First-principles data

formula; symmetry; system; theory; remark; result; lab value
L12 MnNi3; Pm-3m; +1% biaxial strain in the (111) plane; DFT (r2SCAN); -; magnetic moment 1.4 μB per atom; unstrained MnNi3 (Cu3Au type, Pm-3m): saturation moment per atom = 1.1 μB (0 K, ordered)
elemental selenium (Se); #152; +3% (0001) biaxial strain, out-of-plane dimension fixed; PBE+D3(BJ); without LO-TO splitting; highest-frequency Γ mode without LO–TO splitting 205 1/cm; unstrained Se (trigonal selenium, P3121): highest zone-centre phonon = 237 cm⁻¹ (single crystal, A1, Raman)
α-titanium(II) oxide; -; -; SevenNet-l3i5 (machine-learned potential); -; cell volume per atom 11 Å3/atom; volume = 10.80 Å³/atom (diffraction)
α-manganous sulfate; -; +1.5% (100) biaxial strain, out-of-plane dimension fixed; DFT (LDA); -; electron effective mass m* 1.95 mₑ; -